Compound & Symmetry & Functional & Average volume per atom [Å³/atom] & experimental value \\
\hline
rock-salt SrO & Fm-3m & DFT-LDA & 16.3 & volume 17.19 Å³/atom (298 K, diffraction) \\